compound, symmetry, system, measured, functional, lattice parameter along the a axis [Å], cell length c [Å], ρ [g/cm^3], average nearest-neighbour interatomic distance [Å], shortest In–neighbor distance in the first coordination shell [Å], maximum first-shell bond length around indium [Å]
delafossite CuInO2, R-3m, -3% biaxial strain in the (0001) plane, "unstrained CuInO2 (R-3m): a = 3.292, c = 17.388 Å (diffraction)", PBEsol, 3.211, 17.64, 6.651, 1.912, 2.162, 2.162